GeO2 (F222)
functional: DFT (PBE)
calculated E_gap: 3.5 eV
experiment: GeO2 (rutile, P42/mnm): band gap 4.68 eV (10 K, optical absorption)

BiGaO3 (Cm)
functional: optB86b-vdW
ρ_calc: 8.25 g/cm^3
decomposition energy ΔEd (compound minus competing phases): 9 meV/atom

SrPS3 (P2_1/c)
functional: HSE06 hybrid DFT
calculated min. direct gap: 4.27 eV

Sr2FeRuO6 (C2/m)
functional: r2SCAN meta-GGA
mean atomic volume: 12 Å³ per atom

Cs4NiAg2O2 (I4/mmm)
functional: DFT (PBE)
mean atomic volume: 39 Å³ per atom

Ca4MnO5 (C2/m)
functional: r2SCAN+U
total magnetic moment per atom: 0.0 μB per atom

Y2MgCd (Fm-3m)
functional: r2SCAN meta-GGA
largest atomic magnetic moment: 0.07 μ_B
spontaneous magnetization: 0.03 T
absolute spin polarisation at the Fermi level: 19 %
energy by which FM order is favored over the best competing order: 1 meV per magnetic atom

TlCu2Se2 (I4/mmm)
functional: HSEsol
mean atomic volume: 20 Å³ per atom